DFT-PBE predicts that cubic CdSe (F-43m) (uniaxial [110] strain of +1%, laterally clamped) has an energy relative to the unstrained cell of 0.640 meV/atom and a uniaxial stress, positive in tension of 0.680 GPa.

DFT-PBE predicts that beta-Sn3N4 (P63/m) has a volume of 17.2 Å³/atom.

DFT-r2SCAN predicts that HfWCSi (R3m) ((0001) plane strained biaxially by -1.6%) has a lattice constant a of 3.192 Å, a lattice constant c of 19.10 Å, a density of 11.89 g/cm³, a mean distance to the nearest neighbour of 2.281 Å, a shortest distance from W to its first shell of neighbours of 2.145 Å and a longest distance from W to its first shell of neighbours of 2.145 Å.

DFT-PBE predicts that a 2D form of SnO has an electron affinity of 2.34 eV.

PET-OMAD-S+D3(BJ) (machine-learned potential) gives Hf$_3$TiS$_8$ (P2/m) ((001) plane strained biaxially by +0.75%) a volume of 19.6 Å³/atom.

DFT-r2SCAN gives WMoSe4 (P-6m2) (+1% biaxial strain in the (0001) plane) a hole mass (harmonic mean over directions) of 0.778 m_e.

DFT-PBE gives Pb$_2$NbSnSe$_6$ (P4/mmm) a density of states within about 0.2 eV of the Fermi level of 0.303 states/eV per atom.

DFT (LDA) gives B2 CeMg (Pm-3m) a net moment of 0.38 μB/atom.

DFT-PBE predicts that TlNaPb2I6 (P4/mmm) has a hole mass (harmonic mean over directions) of 0.120 m_e.

PET-MAD-S 1.6 (machine-learned potential) predicts that LuNaSSe (I4$_1$md) has an elastic constant C44 of 32.36 GPa, a Poisson's ratio (Hill average) of 0.207, a longitudinal speed of sound in a polycrystal of 4.304 km/s, a transverse speed of sound in a polycrystal of 2.616 km/s and an elastic Debye temperature of 305.2 K.

DFT-PBEsol gives CoTiF$_6$ (P4/mmm) (P4/mmm configuration, 67% heteroatomic pairs) a volume of 14.5 Å³/atom.

DFT-r2SCAN gives PbTi2HfO6 (P4/mmm) an energy of formation of -2.57 eV/atom.

DFT-PBEsol predicts that Cs$_2$ZrI$_6$ (Fm-3m) ((001) plane strained biaxially by -0.8%) (remark: without LO-TO splitting) has a top optical phonon of 182 cm-1.

GW (G₀W₀@PBE) predicts that rutile SnO$_2$ (P4$_2$/mnm) (pressure: 8 GPa) has a theoretical band gap of 2.75 eV. When SnO2 (P42/mnm) at ambient pressure is measured, the band gap is 3.62 eV (300 K).

EAM (force field) predicts that MoAl$_2$ (P4/mmm) ((001) plane strained biaxially by -0.75%) has an energy relative to the unstrained cell of 0.692 meV/atom and a mean in-plane stress, positive in tension of -0.673 GPa.

DFT-PBE predicts that TiSi2O6 (C2) (-0.75% biaxial strain in the (001) plane) has a longest distance from Ti to its first shell of neighbours of 1.815 Å and a strain normal to the (001) plane of 0.194 %.

DFT-PBE predicts that Mn$_2$PtZn (P4mm) (remark: not the ground state) has a volume of 14.2 Å³/atom.

r2SCAN+rVV10 predicts that ideal beta-cristobalite SiO$_2$ (+1.2% uniaxial deformation along [001]) has a theoretical band gap of 5.79 eV. In experiments on unstrained SiO2 (amorphous), the band gap is 8.9 eV (approximate).

SevenNet-l3i5 (machine-learned potential) gives Sb2TaReO8 (I-4) (remark: without LO-TO splitting) a top optical phonon of 939 cm-1.

RPBE predicts that Ba$_3$Ti$_2$SnO$_9$ (Cmm2) has a mean electron mass of 1.31 m_e.

DFT-PBE predicts that a 2D form of WTe$_2$ (ε$_{biax}$ = -0.8% in plane) has an energy relative to the unstrained cell of 1.730 meV/atom and a mean in-plane stress, positive in tension of -0.865 N/m.

DFT-PBEsol predicts that MnCoPt$_6$ (P4/mmm) ([001], [100] shear strain component = +6.75%) has a density of states within about 0.2 eV of the Fermi level of 1.181 states/eV per atom, a spin polarisation near the Fermi level of -26.92 %, a largest spin moment on one atom of 3.674 μB, an energy relative to the unstrained cell of 25.84 meV/atom and a shear stress of 8.686 GPa.

DFT-PBEsol gives Ga$_2$AlN$_3$ (P3m1) a lattice constant a of 3.158 Å, a lattice constant c of 15.38 Å, a density of 5.213 g/cm³ and a mean distance to the nearest neighbour of 1.919 Å.

optB88-vdW gives B2 YZn (Pm-3m) (remark: doubtful: the average over energy may be far from the value at the Fermi level itself, and can even change the other way) a density of states within about 0.2 eV of the Fermi level of 1.177 states/eV per atom.

DFT-r2SCAN gives Hf$_2$SnSiO$_8$ (I-4m2) a volume of 11.9 Å³/atom.

PW91 predicts that rhombohedral perovskite HgTiO$_3$ (R-3c) (+2% uniaxial deformation along [1-100]) has a theoretical band gap of 1.41 eV.

DFT-PBEsol gives monoclinic BaBiO$_3$ (C2/m) a lattice constant a of 10.61 Å, a lattice constant b of 6.134 Å, a lattice constant c of 6.199 Å, a density of 7.951 g/cm³, a mean distance to the nearest neighbour of 2.264 Å and a β of the conventional cell of 125.3 °. In the lab, BaBiO3 (C2/m) shows a = 6.182, b = 6.136, c = 8.663 Å (monoclinic distorted perovskite, ceramic, 300 K, X-ray powder diffraction, on the paper's own axes). In the lab, BaBiO3 (orthorhombic) shows a density of 7.88 g/cm³.

DFT-PBEsol gives RbAsF6 (R-3) a volume of 15.4 Å³/atom.

PET-OMat-S+D3(BJ) (machine-learned potential) gives chalcopyrite CuInSe$_2$ (I-42d) ((001) plane strained biaxially by -1.5%) a volume of 24.1 Å³/atom. As measured, unstrained CuInSe2 (I-42d) has a volume of 24.30 Å³/atom (293 K, diffraction).

PET-OMAD-S (machine-learned potential) gives W$_2$GeSiO$_8$ (Pmmm) a bulk modulus of 241 GPa.

DFT-r2SCAN predicts that TiNbCo$_3$Al$_3$ (R-3m) has a theoretical band gap of 0.00 eV.

DFT (LDA) gives Si$_7$C$_4$Ge$_3$ (R3m) (pressure: 1.5 GPa) a volume of 13.5 Å³/atom.